Compound; Space group; System; Functional; Calculated Eg^dir [eV]; experiment
BiGe2InTe5; No. 156; -; HSEsol; 0.967; -
In4YSc3N8; P3m1; -2% biaxial strain in the (11-20) plane; LAK; 1.427; -
bütschliite CaK2C2O6; -; -; LDA; 4.317; -
4H-SiC; P63mc; -; HSE06@PBE; 4.434; SiC (cubic, F-43m): smallest direct gap = 6.0 eV (300 K)
demicheleite-(Cl) (bismuth sulfochloride); -; -4.5% [010] uniaxial strain; GW (G0W0@PBE); 2.785; unstrained BiSCl (Pnma): band gap = 1.9 eV (powder)
AsTeCl; -; sheet; PBEsol; 1.694; -
SnTiS4; -; sheet, in-plane strain: +1%, biaxial; HSE06; 1.577; -
Zn3Pb2S4Se; No. 160; -; HSE06; 1.579; -